## Sc$_2$AlGaN$_4$ (Pm, No. 6), under an applied pressure of 20 GPa
DFT-PBEsol results
volume per atom: 11 Å³/atom

## Ta$_5$W$_2$ (C2/m, No. 12)
MACE-MPA-0 (machine-learned potential) results
volume per atom: 18 Å³/atom

## Cd$_5$Hg$_3$S$_8$ (P3m1, No. 156), P3m1-ordered, unlike-pair fraction 12%
DFT (LDA) results
volume per atom: 24 Å³/atom

## CaTl2MoWO8 (R3m)
DFT-PBEsol results
volume per atom: 17 Å³/atom

## MgHgCdS$_3$ (P3m1, No. 156)
PET-MAD-S 1.6+D3(BJ) (machine-learned potential) results
volume per atom: 24 Å³/atom

## Ti$_3$Cr$_2$C$_2$N$_3$ (I4mm, No. 107), under an applied pressure of 4 GPa
vdW-DF2 results
remark: doubtful
volume per atom: 10 Å³/atom

## ErAuAg (I4mm, No. 107)
DFT-PBEsol results
volume per atom: 20 Å³/atom

## hexagonal Cs₄RbKSb₂ (P6̄m2, no. 187)
DFT-HSE06 results
volume per atom: 53 Å³/atom

## InPO$_4$ (P6$_2$22, No. 180)
DFT-r2SCAN results
volume per atom: 18 Å³/atom
expt.: InPO4 (Cmcm): volume = 11.75 Å³/atom (diffraction)

## TaPd$_5$Zn$_4$ (P4/mmm, No. 123)
r²SCAN-L results
volume per atom: 15 Å³/atom

## C$_2$HgN$_2$S$_2$ (C2/m, No. 12)
r²SCAN+D4 results
volume per atom: 19 Å³/atom
expt.: volume = 20.12 Å³/atom (diffraction)

## Ti2Pd2GaSb (Pmm2)
DFT-HSE06 results
volume per atom: 18 Å³/atom

## Nb$_6$Zn$_7$ (R$\bar{3}$m, No. 166)
DFT-HSE06 results
volume per atom: 16 Å³/atom

## Ge3As2Sb (C2/m)
HSE06+D3 results
volume per atom: 25 Å³/atom

## CoNiGe$_2$Si$_2$ (R3m, No. 160)
MACE-MPA-0 (machine-learned potential) results
volume per atom: 14 Å³/atom

## IrPt$_4$Al$_5$ (P4/mmm, No. 123)
DFT-HSE06 results
volume per atom: 14 Å³/atom

## Ni$_3$AuIn$_2$ (P6/mmm, No. 191), -2.4% isotropic strain within the (0001) plane
PET-OMat-S (machine-learned potential) results
volume per atom: 17 Å³/atom

## Sr$_2$BiSbO$_4$BrCl (Pm, No. 6), under an applied pressure of 4 GPa
WC results
volume per atom: 20 Å³/atom

## GaSc$_4$N$_5$ (R$\bar{3}$m, No. 166)
DFT-r2SCAN results
volume per atom: 11 Å³/atom

## SrCaOsH$_6$ (F$\bar{4}$3m, No. 216)
MACE-MPA-0 (machine-learned potential) results
volume per atom: 12 Å³/atom

## Y$_2$Co$_4$SiGe (Amm2, No. 38), spin polarisation off
DFT-r2SCAN results
volume per atom: 16 Å³/atom

## RuCoPtAl (F$\bar{4}$3m, No. 216)
DFT-PBEsol results
volume per atom: 13 Å³/atom

## Sc$_4$SnGeSe$_2$ (P2/m, No. 10)
DFT-PBEsol results
volume per atom: 21 Å³/atom

## LiLuS$_2$ (R$\bar{3}$m, No. 166), -1.5% isotropic strain within the (0001) plane
PET-OMat-S (machine-learned potential) results
volume per atom: 19 Å³/atom